crystal & symmetry & system & experimental value & functional & remark & result \\
\hline
rhombohedral ordered GaP$_{0.5}$As$_{0.5}$ & R3m & - & - & GFN1-xTB (tight binding) & - & volume per atom 23.2 Å^3/atom \\
CuAu-ordered InGaP2 & P-4m2 & - & - & LDA & - & Voigt–Reuss–Hill shear modulus 42.21 GPa; isotropic Young's modulus in the Voigt–Reuss–Hill (VRH) scheme 107.1 GPa; stiffness matrix element C11 140.7 GPa; stiffness matrix element C12 31.58 GPa; stiffness matrix element C13 57.77 GPa \\
rhombohedral MgSb$_2$TiS$_6$ & R3 & - & - & HSE06 & - & computed electronic band gap 1.34 eV \\
YZrPt4 & F-43m & at 5 GPa & - & PBEsol & - & DOS near E$_F$ (about ±0.2 eV) 0.593 states/eV per atom \\
PbI$_2$ & - & isolated sheet, biaxially strained in plane by -1% & - & TPSS & - & EA 3.79 eV \\
monoclinic ordered GeS$_{0.25}$Se$_{1.75}$ & C2 & - & - & r2SCAN & - & hole effective mass (harmonic mean over directions) 0.535 m₀ \\
cubic Ba$_2$YTaO$_6$ & - & +2% axial strain in the [110] direction & unstrained Ba2YTaO6 (Fm-3m): band gap = 4.6 eV (powder, diffuse reflectance) & HSE06@PBE & - & computed minimum vertical band gap 5.039 eV \\
hexagonal Ta$_3$Co$_3$Ge$_2$Si & P-6 & - & - & PBEsol & - & DOS at the Fermi level 0.715 states/eV per atom \\
tetragonal SrCaHfIrO$_6$ & I-4 & uniaxial [100] strain of +2.25%, laterally clamped & - & PBEsol & - & total magnetic moment per atom 0.08 μB per atom \\
trigonal Rb$_4$RhAuC$_4$ & P-3m1 & - & - & optB88-vdW & - & formation energy per atom 0.04 eV per atom \\
tetragonal Si$_3$C & P-4m2 & (001) in-plane biaxial strain of +3.6% & - & SevenNet-0 (machine-learned potential) & doubtful: it relaxed to a cell whose proportions differ from the given one's by over 8% & lowest zone-centre optic mode frequency (negative when imaginary) 224.3 cm⁻¹ \\
orthorhombic GdFePt & Imma & (001) in-plane biaxial strain of +2.4% & - & PBE & - & total magnetic moment per atom 3.09 μB per atom \\
HfSSe & - & isolated sheet & - & PET-OMat-S (machine-learned potential) & - & mean 2D Young's modulus 68.29 N/m \\
orthorhombic PbZrO$_3$ & Amm2 & (001)-plane biaxial strain: +2.4%, cell clamped out of plane & - & LDA & - & computed electronic band gap 2.48 eV \\
ordered MoS$_{0.5}$Se$_{1.5}$ & - & isolated sheet, uniaxial Δa/a$_0$ = -3%, with a the shortest lattice vector & - & PBE & doubtful & EA 3.70 eV \\
tetragonal LiFeHfO$_4$ & I-4m2 & - & - & PBE+U & - & maximum atom-resolved spin moment 4.096 μB \\